We ran the study of a defect (r²SCAN, along one configuration coordinate) on Sn on P's site in LaP7 [P21/c] and found that its defect luminescence FWHM at 300 K is 0.21 eV and its HR factor of the defect is 5.7.
When Sc3BiTe2 [Immm] is calculated with DFT-r2SCAN, the surface energy of the most stable facet and termination is 0.38 J m-2.
When InLiGe2O6 [C2/c] is calculated with DFT-r2SCAN, the mean atomic volume is 12.1 Å³/atom.
When PrTlS2 [R-3m] is calculated with DFT-r2SCAN, the density is 5.93 g cm⁻³ and the energy relative to the most stable decomposition products is -9 meV per atom.
We ran DFT-r2SCAN on NiY2S [Cmcm] and found that its density is 5.34 g cm⁻³, its energy relative to the most stable decomposition products is 9 meV per atom, its cohesive energy is 5.28 eV/atom and its density of states at the Fermi level is 0.66 per eV per atom.
When PtKN(001) [P42/mmc] is calculated with DFT-r2SCAN, the γ_surf is 0.50 J m-2.
We ran DFT-r2SCAN on a neutral C vacancy in ThHfZr2C4 [R3m] and found that its total magnetic moment difference (cell with one vacancy minus perfect cell) is 1 μ_B.
When SnRh2Ba2 [C2/c] is calculated with DFT-r2SCAN, the net magnetization is 0.00 Bohr magnetons per atom.
We ran r²SCAN+rVV10 on C4O2N10 [P21/c] and found that its net magnetization is 0.00 Bohr magnetons per atom.
When the (110) surface of Ag3BiTe4 [C2/m] is calculated with r²SCAN+rVV10 (remark: perhaps lowered by a distortion), the γ_surf is 0.43 J m-2.
When TiHf3O8 [I-42m] is calculated with HSE06, of the electrons alone, at long wavelengths, the birefringence is 0.107 and the refractive index is 2.156.
We ran HSE06 with spin-orbit coupling where it matters, at 300 K on thortveitite-type cadmium pyrovanadate and found that its density of states effective mass for electrons mde with the HSE06 hybrid functional is 2.59 m0.
We ran r²SCANh on Ti15CrPb16O48 [I4/mmm] (remark: the magnetic order is undecided) and found that its net magnetization is 0.03 Bohr magnetons per atom.
We ran DFT-r2SCAN on Mn2LaGe2 [I4/mmm] and found that its average energy of a set of vacancies is 1.61 eV.
When Ga31YO48(210) [P1] is calculated with DFT-r2SCAN, the γ_surf is 1.33 J m-2.
We ran DFT-r2SCAN on C15 Ir2Zr and found that its calculated energy band gap is 0.00 eV. In the lab, it shows a band gap of 0 eV (a metal, no gap).
When a Sr interstitial defect in HfCa6O8 [Fm-3m] is calculated with the study of a defect (r²SCAN, against HSE06's band edges), the defect formation energy (DFE) with EF at the center of the band gap, under defect-favoring growth conditions is -2.52 eV and the ΔEf of the interstitial (EF at mid-gap, μ of the pure element) is -3.05 eV.
When Hf6ScN [C2/c] is calculated with r²SCAN+rVV10, the E_form is -0.53 eV/atom.
When triclinic W2La2O9(100) is calculated with band alignment in G0W0 (on r²SCAN's bands) (remark: about 0.8 eV more on a face of like energy), the E_vac − E_CBM (G0W0, most stable face) is 2.76 eV.
We ran r²SCAN+rVV10 on GaZnAgTe3 [C222] and found that its net magnetization is 0.00 Bohr magnetons per atom.
We ran DFT-PBEsol on Cr3C2 [Cmcm] and found that its density is 6.89 g cm⁻³, its energy relative to the most stable decomposition products is 37 meV per atom and its density of states at the Fermi level is 0.68 per eV per atom. Experiment gives Cr3C2 (Pnma) a density of 6.68 g/cm³ (288 to 298 K).
When F on O's site in Bi7Ta3O18 [P1] is calculated with the study of a defect in HSE06 (with r²SCAN's lattice and size correction), the HSE06 defect acceptor level above the VBM is 3.19 eV, the deepest defect level from the nearest band edge (HSE06) is 0.50 eV and the dopant donor level below the CBM (HSE06) is 0.50 eV.
We ran an optimally tuned hybrid with spin-orbit coupling on CaSrSi [Pnma] and found that its calculated energy band gap is 0.81 eV.
We ran DFT-r2SCAN on the (21-30) surface of Ta2V3Os [P63/mmc] and found that its γ_surf is 3.25 J m-2.
We ran DFT-r2SCAN on AlTa7 [Im-3m] and found that its E_form is -0.07 eV/atom.
We ran DFT-r2SCAN on a single tin impurity atom in PtCo7 [Fm-3m] and found that its enthalpy of solution of Sn is 0.40 eV, its solution energy of Sn referenced to its chemical potential at saturation is 1.15 eV and its volume change per Sn solute atom is 7.7 Å3.
We ran the study of adsorption in HSE06 (starting from r²SCAN+rVV10's structures) on the (001) surface of Ca4Bi2O [I4/mmm] (remark: at this coverage) and found that its ΔE_H* (HSE06) is 1.17 eV.
We ran DFT-r2SCAN on V8MgCa7O16 [C2/m] and found that its net magnetization is 0.00 Bohr magnetons per atom.
When the (211) surface of LiCuIn4 [I4/mcm] is calculated with DFT-r2SCAN, the γ_surf is 0.54 J m-2.
When Zn2TeS(11-3) [Cm] is calculated with DFT-r2SCAN, the γ_surf is 0.36 J m-2.
When La2ZrO5 [Pnma] is calculated with DFT-HSE06, the calculated energy band gap is 5.55 eV.
When half-Heusler SnAuSc is calculated with r²SCANh, the net magnetization is 0.00 Bohr magnetons per atom.